Simulation summary

LaCdIn2Al4 in P4/mmm, +1.5% uniaxial strain along [110] by SevenNet-0 (machine-learned potential) -> energy relative to the unstrained structure -0.453 meV atom⁻¹, uniaxial stress (tension positive) -0.354 GPa
ZrMnO3 in R3c, rhombohedral, +1.5% biaxial strain in the (0001) plane, other dimensions held by MS2 -> total magnetic moment per atom 0.00 Bohr magnetons per atom
Hg3Pt3La2 in Amm2, orthorhombic by r2SCAN -> length of lattice vector a 4.575 Å, b 6.165 Å, unit cell dimension c 13.10 Å, mass density 13.17 g/cm³, average nearest-neighbor distance 2.912 Å, min. Pt–1NN distance 2.832 Å
C6H10N2O4 in Ibam, orthorhombic, at 1.5 GPa by r²SCANh -> calculated VBM–CBM gap 2.18 eV
Ni2AgIn4 in R-3m by PBEsol -> single-crystal elastic constant C33 126.6 GPa, single-crystal elastic constant C44 39.96 GPa, ν_VRH 0.353, longitudinal sound velocity v_l (polycrystalline) 3.848 km s⁻¹, isotropic aggregate V_S 1.831 km s⁻¹, Θ_D (elastic) 228.0 K
Mo2PbSrO8 in I-4, tetragonal, -0.8% uniaxial strain along [001] by HSE06 -> calculated VBM–CBM gap 4.35 eV
MoZrSi2C4 in P3m1, trigonal, P3m1 order with 30% unlike pairs by r2SCAN -> total energy with respect to the P3m1 configuration with 40% unlike-atom pairs -46.95 meV atom⁻¹
CuS2TaO7 in Cmcm, orthorhombic by r²SCAN+D3(BJ) -> atomic volume 12.8 Å³/atom
Be7HgS6Se2 in P3m1, trigonal by PBEsol -> optical absorption threshold at 10 per micron 3.670 eV, R(589 nm) 21.46 %, RI at 589 nm 2.724, imaginary part of the refractive index at 589 nm 0.061, RI at 193 nm 3.382, imaginary part of the refractive index at 193 nm 2.517
AlTiHf in P63/mmc, hexagonal by MACE-MPA-0 (machine-learned potential) -> atomic volume 18.2 Å³/atom
Au6NiBi in P4/mmm by PET-OMat-S (machine-learned potential) -> ΔH_f 0.07 eV atom⁻¹
Hf6C in P-31m, trigonal by PBEsol -> single-crystal elastic constant C33 221.9 GPa, single-crystal elastic constant C44 68.54 GPa, ν_VRH 0.262, longitudinal sound velocity v_l (polycrystalline) 4.093 km s⁻¹, isotropic aggregate V_S 2.325 km s⁻¹, Θ_D (elastic) 285.7 K
NiAg5In4 in C2/m, +2.4% biaxial strain in the (001) plane, other dimensions held by HSEsol -> average DOS within approximately ±0.2 eV of the Fermi level 0.359 states/eV per atom, mean in-plane stress (negative in compression) 3.511 GPa
Co4LaNaO8 in F-43m, cubic by CHGNet 0.3.0 (machine-learned potential) -> atomic volume 12.3 Å³/atom
Cr2Al2C3 in C2/m, monoclinic by OFR2 -> average DOS within approximately ±0.2 eV of the Fermi level 0.503 states/eV per atom
SnO2 in Fd-3m, -3.6% uniaxial strain along [110] by SevenNet-0 (machine-learned potential) -> atomic volume 15.2 Å³/atom; vs experiment: unstrained SnO2 (P42/mnm): volume 11.92 Å³/atom (diffraction)
Cr2Ta3 in I4/mmm, tetragonal, +3.6% biaxial strain in the (001) plane by PBEsol -> average DOS within approximately ±0.2 eV of the Fermi level 1.071 states/eV per atom, energy relative to the unstrained structure 41.31 meV atom⁻¹, mean in-plane stress (negative in compression) 11.81 GPa
Ag2Mg3P2S in P4/mmm, tetragonal, at 8 GPa by LAK -> average DOS within approximately ±0.2 eV of the Fermi level 0.352 states/eV per atom
ordered Ta0.5Nb0.5Co2Mo in P-4m2, tetragonal, +1% biaxial strain in the (001) plane by r2SCAN -> length of lattice vector a 4.269 Å, unit cell dimension c 5.891 Å, mass density 10.85 g/cm³, average nearest-neighbor distance 2.585 Å, min. Ta–1NN distance 2.587 Å, longest center-to-vertex distance in the Ta coordination polyhedron 2.603 Å
Cs4K2SbP in P-6m2 by SCAN0 -> calculated VBM–CBM gap 1.40 eV
SnCu5Si in P4/mmm, tetragonal, -3% uniaxial strain along [110] by r2SCAN -> atomic volume 13.8 Å³/atom
TiAsTe4 in P2/m by rev-vdW-DF2 -> atomic volume 28.1 Å³/atom
CoReSi in P-62m, hexagonal by OFR2 (remark: doubtful: it includes the strain energy of another functional's geometry) -> ΔH_f -0.31 eV atom⁻¹
CuPtCo2 in P4mm, tetragonal by r2SCAN -> lowest optical-branch frequency at the BZ center (negative for an imaginary mode) 114.0 1/cm